At the r2SCAN+rVV10 level, trigonal ThSrBr6 (P-31c, no. 163) shows a calculated band gap of 4.53 eV.
At the r²SCAN level, monoclinic BiRbCs2F6 (P21/c, no. 14) shows a calculated band gap of 5.50 eV.
According to HSE06, SrCdO2 (Pmmm) has a calculated band gap of 2.48 eV.
At the GGA-PBE level, La2MnFeO6 (R-3) shows a calculated band gap of 0.00 eV.
According to r2SCAN+rVV10, cubic Cs3SeO4F (P-43m, no. 215) has a calculated band gap of 4.79 eV.
According to GGA-PBE, orthorhombic CrKOF2 (Pmma, no. 51) has a calculated band gap of 0.23 eV.
According to HSE06, trigonal CuSbSe2 (copper antimony diselenide) (P-3m1, no. 164) has a calculated band gap of 0.36 eV. In experiments on CuSbSe2 (phase not stated), the band gap is 1.1 eV (approximate).
According to HSE06, monoclinic CdBiO2Cl (P21/m, no. 11) has a calculated band gap of 4.15 eV.
According to r²SCAN, tetragonal SnMnSr2O6 (I4/m, no. 87) has a calculated band gap of 1.58 eV.
At the r²SCAN level, monoclinic Li3NaN4 (Pm, no. 6) shows a calculated band gap of 0.00 eV.
At the HSE06 level, monoclinic ThTlF5 (C2/m, no. 12) shows a calculated band gap of 5.46 eV.
According to r2SCAN+U, Tl7Fe2F11 (Amm2) has a calculated band gap of 1.53 eV.
According to GGA-PBE, cubic PtZrLi2 (F-43m, no. 216) has a calculated band gap of 0.00 eV.
At the HSE06 level, tetragonal Sn2AuCs3 (I-42m, no. 121) shows a calculated band gap of 1.26 eV.
According to r²SCAN, tetragonal RhBaAsF (P4/nmm, no. 129) has a calculated band gap of 0.00 eV.
At the an optimally tuned hybrid with spin-orbit coupling level, CdGeN2 (Pna21) shows a calculated band gap of 2.38 eV.
According to r²SCAN, hexagonal Ir5Gd (P6/mmm, no. 191) has a calculated band gap of 0.00 eV.
At the HSE06 level, half-Heusler IrTaGe shows a calculated band gap of 1.62 eV. As measured, it has a band gap of 1.64 eV (cubic half-Heusler (LiAlSi-type), ceramic, 300 K, UV-vis diffuse reflectance).
At the HSE06+D3 level, Sb2TeSe2 (R3m) shows a calculated band gap of 0.68 eV.
According to r²SCAN, orthorhombic CsMnO4 (cesium permanganate) (Pnma, no. 62) has a calculated band gap of 2.44 eV.
At the HSE06 level, rhombohedral VMnK2F6 (R-3, no. 148) shows a calculated band gap of 3.32 eV.
At the DD-r2SCANH level, hexagonal KClO4 (potassium perchlorate) (P6222, no. 180) shows a calculated band gap of 11.40 eV. Experiment gives KClO4 (Pnma) a band gap of 6.0 eV (approximate value).
According to HSE06, triclinic CuAgF5 (P-1, no. 2) has a calculated band gap of 2.22 eV.
According to GGA-PBE, tetragonal Al2Rh2V (P4mm, no. 99) has a calculated band gap of 0.00 eV.
According to HSE06, trigonal ScHgBr3 (P-3, no. 147) has a calculated band gap of 0.64 eV.
According to DD-r2SCANH with spin-orbit coupling, tetragonal YOI (yttrium oxyiodide) (P4/nmm, no. 129) has a calculated band gap of 5.02 eV.
According to HSE06, monoclinic LaSeO4Br (Pc, no. 7) has a calculated band gap of 4.15 eV.
At the r²SCAN level, Ta2OsIr (I4/mmm) shows a calculated band gap of 0.00 eV.
According to HSE06, SiP2O7 (R-3) has a calculated band gap of 8.19 eV.
According to HSE06, tetragonal TiLi4S4 (P42/nmc, no. 137) has a calculated band gap of 3.96 eV.
According to HSEsol, cubic Au2CsAs (Fd-3m, no. 227) has a calculated band gap of 1.85 eV.
At the r2SCAN+rVV10 level, hexagonal LaI3 (lanthanum iodide) (P63/m, no. 176) shows a calculated band gap of 2.62 eV. When LaI3 (Cmcm) is measured, the band gap is 3.3 eV.